DFT results

Compound & Space group & System & measured & Theory & Remark & Result \\
\hline
BeSnS$_2$ & Cm, No. 8 & nanosheet, thickness of 3 layers & - & r2SCAN+D3(BJ) & doubtful & ionization energy 6.2 eV \\
In$_7$Al$_2$Ni$_6$ & R3, No. 146 & - & - & PET-OMat-S (machine-learned potential) & - & modulus of rigidity (Hill average) 49.21 GPa; polycrystalline Young's modulus (Hill) 126.8 GPa; maximum zone-centre vibrational frequency of the computational cell 294.1 cm^-1; mixing energy relative to Ni$_2$In$_3$ and Ni$_2$Al$_3$ in the P-3m1 structure 44.20 meV atom⁻¹; polycrystalline Poisson's ratio ν (Hill average) 0.289; longitudinal sound velocity v$_l$ (polycrystalline) 4.620 km s⁻¹ \\
Al$_6$As$_4$SbP & Cm, No. 8 & - & - & PET-OMat-S (machine-learned potential) & - & atomic volume 24 A^3/atom \\
InGaSbBi & R3m, No. 160 & (11-20) slab, d$_{slab}$ = 4.5 Å & - & PBE+D3(BJ) & doubtful: it includes the strain energy of another functional's geometry & γ$_{surf}$ 0.4 J/m2 \\
HgZnSe2 & P3m1 & (11-20) surface, 8.5 Å film & - & DFT (LDA) & - & ionization energy 5.9 eV \\
bismuth oxyselenide & I4/mmm, No. 139 & - & - & mBJ & - & theoretical largest spacing between adjacent energy levels near the Fermi level 1.151 eV; theoretical energy separation between the highest filled and lowest empty states 1.151 eV \\
TiHf$_3$Se$_8$ & - & substitutional Cl on the Se site (site 1 of 4) in a sheet, 1/24 substitution & - & DFT-PBEsol & - & unit-cell edge length a 3.652 Å; b 12.64 Å; separation of the outermost nuclei along the surface normal 3.261 Å; average nearest-neighbor distance at the 3-coordinate dopant site 2.631 Å; relative variation of the area per atom -0.209 % \\
AgLiTe & F-43m, No. 216 & (110) slab, d$_{slab}$ = 11.5 Å & - & DFT-PBEsol & - & ionization energy 4.3 eV \\
FeCoPd & P3m1 & - & - & MACE-MPA-0 (machine-learned potential) & - & atomic volume 13 A^3/atom \\
Sn$_2$CdCaO$_6$ & R3, No. 146 & - & - & DFT-r2SCAN & - & heat of formation -2.1 eV per atom \\
Ni$_2$GeSi & Pmc2$_1$, No. 26 & (010) slab, d$_{slab}$ = 5.6 Å & - & DFT-r2SCAN & doubtful: it includes the strain energy of another functional's geometry & γ$_{surf}$ 2.1 J/m2 \\
PdCoSi$_2$ & P2$_1$, No. 4 & - & - & PET-OMat-S (machine-learned potential) & - & heat of formation -0.4 eV per atom \\
GaInS$_2$ & - & neutral S-site vacancy (next to 3 In) in a sheet, calculated in a cell of 36 atoms & - & DFT-r2SCAN & doubtful & ionization energy 6.1 eV \\
AlZr$_2$N & P6$_3$/mmc, No. 194 & (10-10) slab, d$_{slab}$ = 14.1 Å & - & PET-OMat-S (machine-learned potential) & - & γ$_{surf}$ 2.0 J/m2 \\
sodium bismuth disulfide & R-3m, No. 166 & (11-20) slab, d$_{slab}$ = 8.0 Å & - & DFT-PBE & - & electron affinity χ 2.9 eV \\
silver indium diselenide & P4/nmm, No. 129 & neutral Ag-site vacancy, 32-atom supercell, referenced to the pure elements & - & DFT-PBEsol & doubtful & defect formation energy 0.4 eV \\
Mg2CdZnTe4 & P1 & neutral Mg-on-Zn antisite (site 2 of 2), 32-atom cell & - & HSE06@PBE & - & theoretical largest spacing between adjacent energy levels near the Fermi level 2.296 eV; theoretical energy separation between the highest filled and lowest empty states 2.296 eV \\
Al$_2$CuPt & P4/mmm, No. 123 & substitutional Ir on the Pt site, 25% Ir-doped & - & DFT-PBE & - & density of electronic states g(E) within roughly 0.4 eV on either side of the Fermi level 0.280 states/eV per atom \\
AlYIn$_2$N$_4$ & Pm, No. 6 & substitutional Zn on the Y site, 1/4 substitution & - & DFT-PBE & doubtful: it includes the strain energy of another functional's geometry & energy of substitution 4.5 eV \\
Ta2Si & I4/mcm & Ge substituting for Si, 1 in 8 & - & DFT-PBE & - & density of electronic states g(E) within roughly 0.4 eV on either side of the Fermi level 0.599 states/eV per atom \\
Hf2Ti4C3N3 & Cm & neutral Hf vacancy (next to 2 C and 4 N), 36-atom cell, from the pure elements & - & DFT-PBEsol & - & defect formation energy 5.5 eV \\
Ni3Sn & P63/mmc & - & formation enthalpy = -97.3 kJ/mol (298 K) & RPBE & doubtful: it includes the strain energy of another functional's geometry & heat of formation -0.1 eV per atom \\
SiGe & Cm, No. 8 & neutral Ge-site vacancy (next to 1 Ge and 3 Si), calculated in a cell of 36 atoms & - & DFT-r2SCAN & doubtful & total spin moment per cell 0.252 μ_B; max. atomic spin moment m$_s$ 0.064 μ_B \\
AlGaNAs & P3m1, No. 156 & (11-20) slab, d$_{slab}$ = 5.4 Å & - & DFT-PBEsol & - & mean nearest-neighbour (NN) spacing 2.004 Å; separation of the film's two opposite outermost atomic planes 4.536 Å; minimum distance between any two atoms 1.810 Å \\
zinc-blende aluminium phosphide & F-43m, No. 216 & neutral Al-site vacancy, calculated in a cell of 32 atoms & - & PBE+D3(BJ) & doubtful: the moment doesn't fit the electron count, so bands are partly filled on this k-mesh & total spin moment per cell 1.889 μ_B; max. atomic spin moment m$_s$ 0.169 μ_B \\
rock-salt calcium sulphide & - & (001) slab, d$_{slab}$ = 8.5 Å & - & DFT-PBEsol & - & γ$_{surf}$ 0.5 J/m2 \\
AlGaPSb & R3m, No. 160 & (11-20) slab, d$_{slab}$ = 8.2 Å & - & DFT-PBEsol & - & γ$_{surf}$ 0.6 J/m2 \\
cobalt metal & Fm-3m, No. 225 & - & density = 8.8 g/cm³ (fcc, 298 K) & DFT-PBEsol & doubtful & calculated density 9.309 g cm⁻³ \\
ZrHfS$_4$ & C2/m, No. 12 & nanosheet, 1 ML & - & PBE+D3(BJ) & - & energy of cleavage 0.4 J/m2 \\
α-quartz SiO2 & P3221 & - & volume = 12.62 Å³/atom (diffraction) & PET-OMat-S (machine-learned potential) & - & atomic volume 13 A^3/atom \\
molybdenum tetraboride & Immm, No. 71 & neutral Mo-site vacancy, calculated in a cell of 25 atoms & - & DFT-r2SCAN & - & density of electronic states g(E) within roughly 0.4 eV on either side of the Fermi level 0.184 states/eV per atom \\
B2 MoW & Pm-3m, No. 221 & (110) slab, d$_{slab}$ = 17.9 Å & - & DFT-PBE & - & mean nearest-neighbour (NN) spacing 2.710 Å; separation of the film's two opposite outermost atomic planes 15.61 Å; minimum distance between any two atoms 2.657 Å \\